DFT results

CoNiTe$_2$ in P$\bar{3}$m1, #164, +2% uniaxial strain along [0001] by PBEsol -> DOS within ~0.2 eV of E$_F$ 0.823 states/eV per atom, mean magnitude of the group velocity on the Fermi surface 3.240 10⁵ m/s, strain energy per atom 3.052 meV atom⁻¹, uniaxial stress σ (positive in tension) 2.453 GPa
Ni$_4$Hg$_3$Sn$_3$ in P2/m, #10, +1.5% biaxial strain in the (001) plane by LDA -> DOS within ~0.2 eV of E$_F$ 0.438 states/eV per atom, strain energy per atom 3.738 meV atom⁻¹, average in-plane stress (tensile positive) 2.328 GPa
zinc-blende GaBi in F-43m by PBEsol -> DOS within ~0.2 eV of E$_F$ 0.108 states/eV per atom, Voigt–Reuss–Hill shear modulus 21.27 GPa, modulus of elasticity (Hill average) 54.60 GPa, elastic stiffness constant C$_{11}$ 60.89 GPa, elastic stiffness constant C$_{12}$ 32.67 GPa, elastic stiffness constant C$_{44}$ 27.99 GPa
Co in Im$\bar{3}$m, #229 by PBE -> DOS within ~0.2 eV of E$_F$ 1.413 states/eV per atom, mean magnitude of the group velocity on the Fermi surface 3.360 10⁵ m/s, spin polarisation near the Fermi level -79.43 %, largest local magnetic moment (spin contribution) 1.767 Bohr magnetons [measured: Co (Im-3m): ordered moment 1.7 μB (film, for Co)]
Ga$_2$NSb in P3m1, #156 by WC -> DOS within ~0.2 eV of E$_F$ 0.389 states/eV per atom
rock-salt LaP by PBE (remark: doubtful) -> DOS within ~0.2 eV of E$_F$ 0.081 states/eV per atom
rock-salt NbC in Fm-3m, on the lattice of NbN by r2SCAN+rVV10 -> DOS within ~0.2 eV of E$_F$ 0.332 states/eV per atom, mean magnitude of the group velocity on the Fermi surface 8.846 10⁵ m/s
RuCoNiSi$_6$ in P3m1, #156, +3% biaxial strain in the (0001) plane by PW91 -> DOS within ~0.2 eV of E$_F$ 0.377 states/eV per atom
Co$_2$NiSi$_6$ in P$\bar{3}$m1, #164, at 4 GPa by r²SCAN -> DOS within ~0.2 eV of E$_F$ 0.205 states/eV per atom
CuPtNiGa in F$\bar{4}$3m, #216 by PBEsol -> DOS within ~0.2 eV of E$_F$ 0.544 states/eV per atom, mean magnitude of the group velocity on the Fermi surface 5.324 10⁵ m/s
Ta$_2$CO in P$\bar{6}$m2, #187, at 15 GPa by PBEsol -> DOS within ~0.2 eV of E$_F$ 0.043 states/eV per atom
Ni$_3$IrGe$_2$Si$_2$ in I4mm, #107, -3% uniaxial strain along [110] by r²SCAN -> DOS within ~0.2 eV of E$_F$ 0.207 states/eV per atom
AgNi$_3$InBi in P$\bar{6}$m2, #187 by PBE -> DOS within ~0.2 eV of E$_F$ 0.575 states/eV per atom
CuSnO$_2$ in P4mm, #99 by r2SCAN+rVV10 -> DOS within ~0.2 eV of E$_F$ 0.374 states/eV per atom, mean magnitude of the group velocity on the Fermi surface 3.817 10⁵ m/s
Ni2HgGe in Fm-3m by RPBE -> DOS within ~0.2 eV of E$_F$ 0.571 states/eV per atom, mean magnitude of the group velocity on the Fermi surface 5.049 10⁵ m/s
MnPtNi$_2$ in Pmm2, #25, -1% biaxial strain in the (001) plane by LDA -> DOS within ~0.2 eV of E$_F$ 1.282 states/eV per atom, mean magnitude of the group velocity on the Fermi surface 2.139 10⁵ m/s, spin polarisation near the Fermi level 10.39 %, largest local magnetic moment (spin contribution) 3.239 Bohr magnetons
Ni$_4$SiGe$_3$ in Pm, #6, +0.5% uniaxial strain along [100] by LDA -> DOS within ~0.2 eV of E$_F$ 0.293 states/eV per atom
TaVN$_2$ in P3m1, #156, at 1.5 GPa by PBE -> DOS within ~0.2 eV of E$_F$ 0.427 states/eV per atom, mean magnitude of the group velocity on the Fermi surface 2.552 10⁵ m/s
Mn$_2$Pt$_3$Ni$_3$ in P4mm, #99 by LDA -> DOS within ~0.2 eV of E$_F$ 1.142 states/eV per atom, spin polarisation near the Fermi level 24.22 %, largest local magnetic moment (spin contribution) 3.305 Bohr magnetons
Ni$_2$InSb in P2$_1$, #4, at 6 GPa by r²SCAN -> DOS within ~0.2 eV of E$_F$ 0.401 states/eV per atom
AgGaO2 in I-42d by LDA (remark: doubtful) -> DOS within ~0.2 eV of E$_F$ 0.041 states/eV per atom
PtCuAl5 in Cm by PBEsol -> DOS within ~0.2 eV of E$_F$ 0.340 states/eV per atom
YAl3 in Fm-3m by WC -> DOS within ~0.2 eV of E$_F$ 0.588 states/eV per atom
CoTiNi$_2$Ge$_4$ in Pm, #6, +2% biaxial strain in the (100) plane by PBEsol -> DOS within ~0.2 eV of E$_F$ 0.540 states/eV per atom, strain energy per atom 2.730 meV atom⁻¹, average in-plane stress (tensile positive) 1.568 GPa
TaNbP2 in P3m1 by LDA (remark: doubtful) -> DOS within ~0.2 eV of E$_F$ 0.414 states/eV per atom
AlB2-type ScB$_2$ in P6/mmm, #191, -1% uniaxial strain along [1-100] by r²SCAN -> DOS within ~0.2 eV of E$_F$ 0.282 states/eV per atom, mean magnitude of the group velocity on the Fermi surface 6.329 10⁵ m/s, strain energy per atom 1.683 meV atom⁻¹, uniaxial stress σ (positive in tension) -5.155 GPa
NiAs-type AuSn, at 1 GPa by LDA (VWN)+SOC -> DOS within ~0.2 eV of E$_F$ 0.316 states/eV per atom, mean magnitude of the group velocity on the Fermi surface 11.00 10⁵ m/s
Heusler AuCuZn$_2$, +2% uniaxial strain along [111], other dimensions held by r2SCAN+D3(BJ) -> DOS within ~0.2 eV of E$_F$ 0.237 states/eV per atom, mean magnitude of the group velocity on the Fermi surface 14.08 10⁵ m/s
tetragonal Pb₂HfNbO₆ in P4/mmm, #123, +4.5% shear strain between [110] and [001] by optB88-vdW -> DOS within ~0.2 eV of E$_F$ 0.325 states/eV per atom
VW in Cmmm by WC -> DOS within ~0.2 eV of E$_F$ 0.903 states/eV per atom, mean magnitude of the group velocity on the Fermi surface 4.938 10⁵ m/s
YAg$_2$ in I4/mmm, #139, +1.5% shear strain between [110] and [001] by r²SCAN -> DOS within ~0.2 eV of E$_F$ 0.384 states/eV per atom, mean magnitude of the group velocity on the Fermi surface 6.022 10⁵ m/s, strain energy per atom 0.443 meV atom⁻¹, stress in shear 0.461 GPa
PdNi$_7$ in Pmmm, #47, +1.5% biaxial strain in the (001) plane by LDA -> DOS within ~0.2 eV of E$_F$ 1.813 states/eV per atom, spin polarisation near the Fermi level -78.93 %, largest local magnetic moment (spin contribution) 0.684 Bohr magnetons